Calculated properties

Formula, Space group, Case, Theory, Remark, Result, experiment
Fe2AlSi (iron aluminum silicide), P4/mmm, "(110) face, 3.9-Å-thick slab", MACE-MPA-0 (machine-learned potential), -, surface energy 1.74 J/m², -
TiNiGe2 (titanium nickel germanide), P4/nmm, "(101) face, 10.1-Å-thick slab", PBEsol, -, surface energy 1.75 J/m², -
BiGaO3 (bismuth gallium oxide), Pmc21, "(010) face, 11.8-Å-thick slab", LDA, -, ionisation energy 5.86 eV, -
MgRuRhSi (magnesium ruthenium rhodium silicide), F-43m, -, r2SCAN, -, enthalpy of formation -0.63 eV atom⁻¹, -
intermetallic PtPdZn4, C2/m, -, N12, -, theoretical band gap Eg 0.00 eV, -
ZrNbZn6, P4/mmm, -, TM, -, electronic density of states near the Fermi level (within about 0.4 eV) 0.527 states/eV per atom, -
Au, Im-3m, "Na substituting for Au, 1 in 32", PBEsol, -, electronic density of states near the Fermi level (within about 0.4 eV) 0.278 states/eV per atom, -
CoPdGe2Si2, R3m, "(11-20) face, 7.9-Å-thick slab", r²SCAN+rVV10, -, work function φ 4.94 eV, -
HfNbO4 (hafnium niobium oxide), P-421m, "neutral Hf-site vacancy (VHf), vs. pure elements, 24 atoms/cell", PET-OMat-S (machine-learned potential), -, E_f 4.02 eV, -
intermetallic FeRh2Al8, Immm, "(001) face, 10.7-Å-thick slab", r2SCAN, not the ground state, theoretical band gap Eg 0.00 eV, -
Sr5Si4 (strontium silicide), C2/m, "(010) face, 7.2-Å-thick slab", LDA, -, work function φ 2.20 eV, -
intermetallic Zr2MnRh, P4/mmm, "(110) face, 9.0-Å-thick slab", HISS, -, theoretical band gap Eg 0.00 eV, -
HfSSe, P21/m, "two-dimensional crystal, 1 monolayer", MS2, -, ionisation energy 6.02 eV, -
Ba4Pd8As4Bi3Sb, Amm2, -, r2SCAN, -, enthalpy of formation -0.78 eV atom⁻¹, -
rutile-type SiO2, -, -, r2SCAN, -, compression modulus 312 GPa, "bulk modulus 316 GPa (stishovite, adiabatic)"
intermetallic MgPtPd2, P4/mmm, "substitutional Cu on the Pd site (CuPd), substituted fraction x = 1/16", r2SCAN, -, substitution energy 0.13 eV, -
FeGeO3 clinopyroxene, C2/c, -, PBEsol, -, cell volume per atom 11.0 Å³ per atom, volume 11.36 Å³/atom (diffraction)
Co7Ni2, P-31m, -, r2SCAN, -, cell volume per atom 10.7 Å³ per atom, -
intermetallic Ti5Co7, P-3m1, -, MACE-MPA-0 (machine-learned potential), -, C44 31.78 GPa; ν_VRH 0.367; longitudinal wave velocity of the polycrystalline aggregate 5.817 km s⁻¹; transverse wave speed cT in a polycrystalline solid 2.667 km s⁻¹; Debye temperature ΘD from the average sound velocity 381.6 K, -
SiS, Cmc21, "two-dimensional crystal, N = 2 layers", HISS, doubtful: this k-mesh is coarse for a metal, E_vac − E_CBM 4.54 eV, -
MgCd2STe2, P3m1, "(11-20) face, 11.0-Å-thick slab", HSEsol, -, theoretical Eg^dir 2.235 eV, -
intermetallic CoPdNi4, P4mm, -, r2SCAN, -, cell volume per atom 11.4 Å³ per atom, -
HfTaN2 (hafnium tantalum nitride), P-3m1, "(10-10) face, 5.2-Å-thick slab", r2SCAN, -, electronic density of states near the Fermi level (within about 0.2 eV) 0.334 states/eV per atom, -
CdHgZn6Te3Se5, Cm, -, PBEsol, doubtful: the gap is so narrow that the bands may be inverted, effective mass of electrons 0.05 m0, -
ordered In0.6Al0.4As, C2/m, "neutral In-site vacancy (VIn) (site 2 of 2), vs. pure elements, 30 atoms/cell", BEEF-vdW, doubtful: it includes the strain energy of another functional's geometry, E_f 1.01 eV, -
orthorhombic SiS2, Ibam, "Ge substituting for Si, 1 in 16", BEEF-vdW, -, theoretical max. energy gap near EF 2.606 eV; theoretical gap between the highest occupied and lowest unoccupied levels 2.606 eV, -
Li2PtH6 (lithium platinum hydride), Fm-3m, "substitutional Fe on the Pt site (FePt), substituted fraction x = 1/8", r²SCAN+rVV10, -, substitution energy 3.68 eV, -
Cd3ZnSe2Te2, Pm, "substitutional Cu on the Cd site (CuCd) (site 2 of 3), substituted fraction x = 1/12", BEEF-vdW, -, substitution energy 1.51 eV, -
LaPtPdIn, P-6m2, "Ni substituting for Pt, 1 in 8", PBEsol, -, substitution energy 1.21 eV, -
intermetallic Ti12AgIn3, P4/mmm, "neutral antisite Ag on the In sublattice (AgIn) (site 2 of 2), 32-site supercell", PBEsol, -, electronic density of states near the Fermi level (within about 0.4 eV) 1.355 states/eV per atom, -
FeVO4 (iron vanadium oxide), Imma, "neutral vanadium-site vacancy (v_{V}), vs. pure elements, 24 atoms/cell", PBEsol, doubtful, E_f 7.89 eV, -
MgHg3SeTe3, R3m, "As substituting for Te (next to 1 Hg and 3 Mg), 1 in 12", r²SCAN+D3(BJ)+SOC, -, substitution energy 1.28 eV, -